Simulation summary

orthorhombic ordered Hg0.5Zn0.5Se (space group #46) by DFT (PBEsol) => atomic volume 25.6 A^3/atom
tetragonal Hg2Cd2MgSe5 (space group #119) by DFT (PBEsol) (remark: doubtful: it relaxed to a cell whose proportions differ from the given one's by over 8%) => atomic volume 28.1 A^3/atom
cubic PtNiNb6 (space group #200) by r2SCAN+rVV10 => atomic volume 16.7 A^3/atom
Ag3ClI2 (space group Imm2) by DFT (PBEsol) => atomic volume 30.6 A^3/atom
hexagonal InSH (space group #187) by r2SCAN meta-GGA => atomic volume 14.5 A^3/atom
tetragonal Cu9FeTi2 (space group #123) by DFT (PBEsol) => atomic volume 12.3 A^3/atom
Mg3ZnTi2Si2O12 (space group P1) by r2SCAN meta-GGA => atomic volume 10.9 A^3/atom
BaMg2Si2O7 (space group C2/c), -1% uniaxial strain along [100] by DFT (PBEsol) => atomic volume 13.0 A^3/atom; vs measured: unstrained BaMg2Si2O7 (C2/c): volume = 13.19 Å³/atom (diffraction)
monoclinic AlB3P3As (space group #8) by DFT (PBEsol) => atomic volume 14.2 A^3/atom
tetragonal MoCs2OBr5 (space group #107) by r2SCAN meta-GGA => atomic volume 34.7 A^3/atom
C3HFTe3 (space group P21/c), at 4 GPa by r2SCAN+D3(BJ) => atomic volume 16.8 A^3/atom
V2WO8 (space group Cmm2), +0.5% biaxial strain in the (001) plane by MACE-MPA-0 (machine-learned potential) => atomic volume 13.4 A^3/atom
rhombohedral AsP3 (space group #160), -0.75% (0001) biaxial strain by rev-vdW-DF2 (remark: doubtful: it relaxed to a cell whose proportions differ from the given one's by over 8%) => atomic volume 19.8 A^3/atom
hexagonal RuAlTi2N4 (space group #187) by PET-OMat-S (machine-learned potential) => atomic volume 9.7 A^3/atom
MoIr2Co (space group Amm2) by r2SCAN meta-GGA => atomic volume 13.7 A^3/atom
LaCoAs (space group I41md) by r2SCAN meta-GGA => atomic volume 20.3 A^3/atom
orthorhombic Cr3C2 (space group #62) by r2SCAN meta-GGA => atomic volume 8.6 A^3/atom; vs measured: volume = 8.98 Å³/atom (diffraction)
orthorhombic Sn4PdRhBa2 (space group #38), -3% (100) biaxial strain by r2SCAN meta-GGA => atomic volume 26.6 A^3/atom
trigonal RhCo (space group #164) by r2SCAN meta-GGA => atomic volume 12.5 A^3/atom
beta-Nb2C by PET-OMAD-S (machine-learned potential) => atomic volume 13.8 A^3/atom
tetragonal AlScRb2F4Cl4 (space group #139) by HSE06 hybrid DFT => atomic volume 21.3 A^3/atom
La4Y2Ge3Se3 (space group Cm) by PET-OMAD-S (machine-learned potential) => atomic volume 27.4 A^3/atom
orthorhombic CuPdRhZr (space group #47) by TPSS => atomic volume 15.1 A^3/atom
MgZnHg2Te4 (space group I-42m) by optB88-vdW => atomic volume 34.4 A^3/atom